PET-OMAD-S (machine-learned potential) gives Ga7P6Sb (Cm) a volume of 21.1 Å³ per atom.
HISS gives VMg2O3 (C2/m, monoclinic) a volume of 9.5 Å³ per atom.
hybrid DFT (HSE06) gives PbRaCl6 (R-3, rhombohedral) a volume of 29.1 Å³ per atom.
GFN1-xTB (tight binding) gives AlIn5P5Sb (Pmm2, orthorhombic) (+1% uniaxial strain along [100]) a volume of 26.5 Å³ per atom.
PET-MAD-S 1.6 (machine-learned potential) gives WCaS4 (P2/c, monoclinic) a volume of 22.1 Å³ per atom.
DFT (PBEsol) predicts that Ga3Hf5 (P63/mcm, hexagonal) (+1.6% biaxial strain in the (0001) plane) has a volume of 19.6 Å³ per atom. In experiments on unstrained Ga3Hf5 (P63/mcm), the volume is 19.48 Å³/atom (diffraction).
PET-OMat-S (machine-learned potential) predicts that chalcopyrite copper gallium telluride (+1% uniaxial strain along [110]) has a volume of 28.3 Å³ per atom.
SevenNet-l3i5 (machine-learned potential) predicts that Li3UO4 (Pmmm) has a volume of 12.0 Å³ per atom.